DFT results

formula, symmetry, case, expt., functional, remark, result
Zn2CdS2Se, Cmc21, -, -, mTASK, -, onset of the high-absorption region (α ≥ 10/μm) 4.699 eV; spectral reflectance at 589 nm 14.40 %; real refractive index (589 nm) 2.223; extinction coefficient κ (λ = 589 nm) 0.000; real refractive index (193 nm) 2.728; extinction coefficient κ (λ = 193 nm) 1.322
CuAl2Ru2, P4/m, -, -, MS-PBEl, -, formation energy per atom -0.5 eV/atom
CrVTi4N6, C2/m, "neutral N vacancy (Vac_N) (next to 1 Cr, 3 Ti and 2 V), 24-atom cell", -, DFT-r2SCAN, -, density of states N(E) averaged over approximately EF ± 0.4 eV 0.441 states/eV per atom; spin polarization near the Fermi level 6.95 %; net spin magnetic moment per cell 6.832 Bohr magnetons; largest local spin magnetic moment μ_spin 2.404 Bohr magnetons
MgH6Cu3O6Cl2, P-3m1, "neutral Cu vacancy, 36-atom cell", -, DFT-HSE06, -, calculated E_gap (HOMO-LUMO) 0.519 eV; net spin magnetic moment per cell 3 Bohr magnetons; largest local spin magnetic moment μ_spin 0.745 Bohr magnetons
CdZn5SSe5, P3m1, "Ga substituting for Zn (site 1 of 5), 1 in 15", -, DFT-PBEsol, "doubtful: the moment doesn't fit the electron count, so bands are partly filled on this k-mesh", net spin magnetic moment per cell 0.875 Bohr magnetons; largest local spin magnetic moment μ_spin 0.188 Bohr magnetons
Cu2PSe4, I-42m, "(1 0 1) facet, 4.8 Å film", -, MS-B86bl, -, density of states N(E) averaged over approximately EF ± 0.2 eV 0.629 states/eV per atom
V3Zr3C, Fd-3m, "B dopant on a C site (B_C), 1 in 4", -, DFT-PBEsol, -, density of states N(E) averaged over approximately EF ± 0.4 eV 1.234 states/eV per atom
CuInSn, P42/mmc, "(101) surface, 10.9 Å film", -, DFT-HSE06, -, E_vac − EF 4.2 eV
Nb2ScSi2, P4/mbm, "(1 0 0) facet, 17.1 Å film", -, DFT-r2SCAN, -, calculated band gap 0.0 eV
RbGeSbBr6, P312, "(11-20) facet, 10.8 Å film", -, DFT-HSE06, doubtful: it includes the strain energy of another functional's geometry, surface energy σ 0.1 J m⁻²
WRb2Br6, Fm-3m, -, a = 10.489 Å (diffraction), DFT-r2SCAN, -, lattice parameter along the a axis 10.51 Å; ρ 4.774 g/cm^3; mean nearest-neighbour (NN) spacing 2.793 Å; smallest interatomic separation 2.529 Å
Zn2AuPd6, Fmmm, "(0 1 0) facet, 10.9 Å film", -, HSEsol, -, E_vac − EF 5.0 eV
MoNb2Se6, C2/m, "two-dimensional structure, 2 layers", -, rVV10, -, density of states N(E) averaged over approximately EF ± 0.2 eV 0.332 states/eV per atom
BaCu2InSe4, I-42m, -, -, MACE-MPA-0 (machine-learned potential), -, bulk modulus B0 46 GPa
Zn5CdTe6, P-4m2, "Li dopant on a Zn site (Li_Zn) (site 3 of 3), 1 in 10", -, DFT-HSE06, -, calculated largest gap near EF 1.998 eV; calculated E_gap (HOMO-LUMO) 0.000 eV
Ni3GeSi2, P2_1/m, "(1 0 0) facet, 11.4 Å film", -, DFT-PBEsol, -, E_vac − EF 4.8 eV
SrSi2-type BaSi2, -, "Rb dopant on a Ba site (Rb_Ba), 1 in 8", -, DFT (LDA), doubtful: it includes the strain energy of another functional's geometry, energy of substitution 1.3 eV
InGaPSb, P-4m2, "As substituting for Sb (next to 4 Ga), 1 in 8", -, MACE-MPA-0+D3(BJ) (machine-learned potential), -, energy of substitution -0.4 eV
ordered FeSi1.25Ge0.75, C2, -, -, DFT-PBEsol, -, cell volume per atom 15 Å3/atom
Pt4RhTa5, P4/mmm, "(1 0 1) facet, 5.5 Å film", -, DFT-r2SCAN, -, E_vac − EF 4.7 eV
ZnAuNi2, I4/mmm, -, -, DFT-r2SCAN, -, cell volume per atom 13 Å3/atom
ordered V3Sn0.5Ge0.5, Pm-3, -, -, r2SCAN+rVV10, -, density of states N(E) averaged over approximately EF ± 0.4 eV 1.240 states/eV per atom
fcc Co, -, "(1 1 1) facet, 6.0 Å film", "Co (fcc, Fm-3m): work function 5 eV", DFT (LDA), -, E_vac − EF 5.4 eV
Al3Ni2V, P4/mmm, "(1 1 0) facet, 5.9 Å film", -, WC, doubtful, E_vac − EF 4.4 eV